DFT (r2SCAN) run on c-Si finished: ion-clamped dielectric constant = 11.7, ε_ion = 0.00, real part of the refractive index = 3.42, birefringence Δn = 0.000, R (below Eg) = 0.300, electronic polarizability = 3.76 Å³ per formula unit [experimental value: electronic permittivity = 11.6 (single crystal, n squared in transparent region below 1.1 eV), refractive index = 3.48 (at 1550 nm)]
r²SCAN and r²SCAN+rVV10 run on AgGaP2Se6 (space group P-31c) finished: ion-clamped dielectric constant = 8.52, ε_ion = 6.00, real part of the refractive index = 2.92, birefringence Δn = 0.787, R (below Eg) = 0.240, electronic polarizability = 40.2 Å³ per formula unit
hybrid DFT (HSE06) run on TlIO3 (space group R3m) finished: ion-clamped dielectric constant = 4.03, real part of the refractive index = 2.01, birefringence Δn = 0.153, R (below Eg) = 0.112, electronic polarizability = 11.1 Å³ per formula unit [experimental value: TlIO3 (phase not stated): refractive index = 2.04 (at 532 nm, in the basal plane, 298 K)]
hybrid DFT (HSE06) run on Ca2AgFeO3Se (space group P4/nmm) finished: ion-clamped dielectric constant = 5.44, real part of the refractive index = 2.33, birefringence Δn = 0.029, R (below Eg) = 0.160, electronic polarizability = 17.1 Å³ per formula unit
hybrid DFT (HSE06) run on tetragonal HfF4 finished: ion-clamped dielectric constant = 2.50, real part of the refractive index = 1.58, birefringence Δn = 0.001, R (below Eg) = 0.051, electronic polarizability = 4.72 Å³ per formula unit [experimental value: HfF4 (C2/c): size of the birefringence = 0.04 (at 589 nm)]
hybrid DFT (HSE06) run on Y2CuO4 (space group No. 64) finished: ion-clamped dielectric constant = 4.46, real part of the refractive index = 2.11, birefringence Δn = 0.261, R (below Eg) = 0.128, electronic polarizability = 11.2 Å³ per formula unit
r²SCAN+U and PBEsol+U run on La2CoMnO6 (space group P21/c) finished: ion-clamped dielectric constant = 7.92, ε_ion = 17.5, real part of the refractive index = 2.81, birefringence Δn = 0.030, R (below Eg) = 0.226, electronic polarizability = 19.7 Å³ per formula unit [experimental value: electronic permittivity = 4.9 (monoclinic ordered double perovskite, ceramic, 300 K, infrared reflectivity fit)]
hybrid DFT (HSE06) run on NdCuOTe (space group No. 129) finished: ion-clamped dielectric constant = 7.30, real part of the refractive index = 2.70, birefringence Δn = 0.190, R (below Eg) = 0.211, electronic polarizability = 12.8 Å³ per formula unit